With r2SCAN+rVV10, we obtain for YScAl2N4 (Pmm2) (-4.5% uniaxial strain along [100]) a hole mass (harmonic mean over directions) of 0.421 m_e.
With r2SCAN meta-GGA, we obtain for CuPt-ordered InGaSb2 (R3m) a volume of 32.0 Å³ per atom.
Calculations on Zr$_{2}$GeSiO$_{8}$ (Cmmm, orthorhombic) with DFT-LDA yield a mean electron effective mass of 0.42 electron masses.
Calculations on a sheet of TiOCl with PW91 yield a density of states within about 0.2 eV of the Fermi level of 0.504 states/eV per atom.
With r2SCAN meta-GGA, we obtain for Pb$_{2}$FeNbO$_{6}$ (Pmm2, orthorhombic) (ferromagnetic (010) sheets with alternating magnetization) a net magnetic moment of 0.00 μB per atom.
With r2SCAN meta-GGA, we obtain for Ta$_{4}$WN$_{5}$ (P-6m2, hexagonal) (-1% [0001] uniaxial strain) a calculated band gap of 0.00 eV.
Calculations on HfWO5 (Pm) (+1.2% shear strain between [010] and [001]) with DFT (PBEsol) yield a calculated smallest direct gap of 1.648 eV.
Calculations on Ca$_{7}$MnPt$_{2}$O$_{12}$ (R32, rhombohedral) with PBE+U yield a volume of 12.9 Å³ per atom.
Experiment gives GaAl2N3 (alloy, P63mc) a band gap of 4.87 eV (film, optical transmittance and reflectance). With DFT-LDA, we obtain for GaAl2N3 (P-3m1) a calculated band gap of 2.74 eV.
With r2SCAN meta-GGA, we obtain for Ta$_{2}$NbPO$_{10}$ (Pmm2, orthorhombic) a formation energy of -2.54 eV per atom.
Experiment gives unstrained TlBr (CsCl type, Pm-3m) a bulk modulus of 22.4 GPa (300 K, adiabatic). With DFT (PBE), we obtain for TlBr (thallium bromide) (Fm-3m, cubic) (fixed TlI cell) a bulk modulus of 7 GPa.
With r2SCAN meta-GGA, we obtain for LaHg$_{2}$ (P6/mmm, hexagonal) (-3% (0001) biaxial strain) (remark: without LO-TO splitting) a highest zone-center phonon frequency of 137 cm⁻¹.
With HSE06 hybrid DFT, we obtain for YScGaN3 (P3m1) a calculated smallest direct gap of 2.955 eV.
In experiments on HfO2 (phase not stated), the smallest direct gap is 5.9 eV. Calculations on rutile hafnium oxide (P4$_{2}$/mnm, tetragonal) with LDA (VWN) yield a calculated smallest direct gap of 3.819 eV.
Calculations on Mg$_{4}$As$_{2}$Se (P-6m2, hexagonal) with revPBE+D3(BJ) (remark: without LO-TO splitting) yield a highest zone-center phonon frequency of 436 cm⁻¹.
Calculations on Ba$_{2}$FeNbO$_{6}$ (barium iron niobate) (P4/mmm, tetragonal) (ordered, space group P4/mmm, 33% unlike pairs) with DFT (PBEsol) yield a net magnetic moment of 0.40 μB per atom.